Computed values

K<sub>4</sub>IF<sub>3</sub> [#221]
functional: PBEsol
hole conductivity effective mass (directional harmonic mean): 1.343 m_e
modulus of rigidity (Hill average): 10.52 GPa
Young's modulus E in the Hill approximation: 26.62 GPa
maximum phonon frequency at Γ (simulation cell): 255.1 cm⁻¹
Poisson's ratio (Voigt–Reuss–Hill average): 0.265
v<sub>L</sub> (polycrystal): 3.620 km s⁻¹

NaSbN<sub>2</sub> [#166]
functional: PBEsol
conduction-band effective mass: 0.19 m_e

wurtzite silicon carbide
functional: PBEsol on HSE06 bands + SOC
direction-averaged μ<sub>e</sub> at 300 K: 1577 cm²/Vs
basal-plane electron mobility at 300 K: 1305 cm²/Vs
electron mobility along the c axis at 300 K: 2121 cm²/Vs
isotropically averaged hole mobility (T = 300 K): 133.2 cm²/Vs
300 K ab-plane hole mobility μ<sub>h</sub>: 140.0 cm²/Vs
hole mobility parallel to c at T = 300 K: 119.5 cm²/Vs
measured: SiC (4H): electron mobility = 1000 cm²/(V s) (bulk mobility, upper value); SiC (4H, P63mc): electron mobility = 1000 cm²/(V s) (in the basal plane), electron mobility = 0.1 m²/(V s) (along c), hole mobility = 120 cm²/(V s) (in the basal plane, 298 K), hole mobility = 120 cm²/(V s) (along c, 298 K); SiC (6H, P63mc): hole mobility = 40 cm²/(V s) (300 K, drift mobility)

In<sub>2</sub>AlSb<sub>3</sub> [#44]
functional: PBEsol
remark: doubtful: the gap is so narrow that the bands may be inverted
conduction-band effective mass: 0.02 m_e

KCl (potassium chloride)
functional: PBEsol
volume per atom: 30 A^3/atom
measured: volume = 31.15 Å³/atom (diffraction)

hexagonal La2O2S [P-3m1], +3% biaxial strain in the (0001) plane
functional: r²SCAN
hole conductivity effective mass (directional harmonic mean): 2.048 m_e
energy relative to the unstrained structure: 18.17 meV atom⁻¹
average of the two in-plane principal stresses (tension taken as positive): 4.728 GPa

Sr<sub>2</sub>CaNBi [#123]
functional: PET-OMAD-S (machine-learned potential)
Debye temperature from elastic wave velocities: 294.6 K

GaScAl<sub>2</sub>N<sub>4</sub> [#166]
functional: PBEsol
crystal density: 5.010 g cm⁻³
mean NN distance: 2.082 Å
unit-cell edge length a: 2.979 Å
lattice constant c: 29.06 Å
Ga-site bond length averaged over the 6 nearest neighbours: 2.120 Å